Computed values

Calculations on tetragonal Ti3Cu4Sn4 (space group I-42m) with r2SCAN yield a net magnetic moment μ of 0.00 μB per atom.
Calculations on rhombohedral Rh2Sn3S3 (space group R-3) with r2SCAN+rVV10 yield an average volume per atom of 20.6 A^3/atom.
Calculations on Heusler Co2FeGe (space group Fm-3m) with r2SCAN yield a formation enthalpy of -0.20 eV/atom. In the lab, it shows a formation enthalpy of -46.39 kJ/mol (powder, 298 K, high-temperature direct synthesis calorimetry).
With HSEsol, we obtain for rhombohedral Mg6Zn7GaTe7Se7 (space group R3) an average volume per atom of 27.1 A^3/atom.
With HSEsol, we obtain for rhombohedral AuIn26As26I (space group R3m) a formation enthalpy of -0.31 eV/atom.
With RPA, on RPBE's structures, we obtain for the (001) surface plane of tetragonal LaPdAsO (space group P4/nmm) (sites: 1) a RPA adsorption energy of CO of -0.40 eV.
With HSE06, we obtain for Ca9Sc2O12 (space group C2/m) a ρ_calc of 3.43 g/cm3.
Calculations on cubic Ni21In2P6 (space group Fm-3m) with r2SCAN yield a ρ_calc of 8.23 g/cm3, a decomposition energy (negative if stable) of -15 meV/atom, a cohesive energy (E_coh) of 4.65 eV/atom and an electronic density of states at the Fermi level N(EF) of 0.39 per eV per atom.
With r2SCAN, we obtain for orthorhombic Ca2CdAs2 (space group Cmc21) an electronic contribution to the dielectric constant from r2SCAN of 9.18.
Calculations on Ba2CaSnTe4 (space group P2/m) with HSE06 yield a net magnetic moment μ of 0.00 μB per atom.
With r2SCAN, we obtain for PtCr2O6 (space group P42/mnm) a theoretical Eg of 0.00 eV.
With HSE06, we obtain for cubic Sr3PBr3 (space group I4132) a theoretical Eg of 2.71 eV.
Calculations on orthorhombic rhenium dioxide (space group Pbcn) with r2SCAN yield a formation enthalpy of -1.65 eV/atom. Experimentally, it has a formation enthalpy of -1.538 eV per atom (at 298 K, by a solid-electrolyte electrochemical cell).
With r2SCAN, we obtain for trigonal Be2TiN2 (space group P-3m1) (spin-restricted) an average volume per atom of 7.6 A^3/atom.
With the study of doping limits (r2SCAN+rVV10, against HSE06's band edges), we obtain for rhombohedral BiInSe3 (space group R3m) a p-type doping limit above the VBM of -0.01 eV and an n-type doping limit below the CBM of 0.09 eV.
Calculations on the (121) surface plane of orthorhombic CeAl4 (space group Imma) with RPBE yield an energy of nitrogen adsorption with the revised Perdew–Burke–Ernzerhof (RPBE) functional of -0.96 eV.
With HSE06, we obtain for orthorhombic Ba3AlO3NHF (space group P212121) a theoretical Eg of 4.94 eV.
With DD-r2SCANH with spin-orbit coupling, we obtain for trigonal Se3O4 (space group P3121) a theoretical Eg of 2.92 eV.
Calculations on orthorhombic NbO(AsO4) (space group Pnma) with r2SCAN, harmonic yield a minimum optical phonon frequency at q = 0 (r2SCAN, imaginary given as negative) of 19 cm^-1, a highest optical phonon frequency at the Gamma point calculated with r2SCAN without LO/TO splitting of 1011 cm^-1, a lowest cell-doubling phonon frequency (r2SCAN, negative if imaginary) of 33 cm^-1, a r²SCAN minimum phonon frequency (negative if imaginary, otherwise set to 0) of 0 cm^-1, a maximum phonon frequency (r2SCAN) of 1017 cm^-1 and a r2SCAN phonon frequency averaged over all modes of 413 cm^-1.
With PBEsol, we obtain for the (109) surface plane of tetragonal ReAg6Al2 (space group I4/mmm) a surface energy per unit area of 1.22 J/m2.
With r2SCAN, we obtain for the (001) surface of Li3CuHgZnSnSiS8 (space group P2) a surface energy per unit area of 0.48 J/m2.
Calculations on HP-Bi2O3 (space group P31c) with HSE06 yield a formation enthalpy of -1.06 eV/atom. Experimentally, Bi2O3 (P21/c) has a formation enthalpy of -571 kJ/mol, or -1.18 eV/atom (298 K).
Calculations on monoclinic Hg2ReO5 (space group P21/c) with r2SCAN yield a shear elastic modulus of 9 GPa and an elastic modulus (E) of 22 GPa.
With r2SCAN, we obtain for rhombohedral CuTaO3 (space group R-3c) an average volume per atom of 11.0 A^3/atom.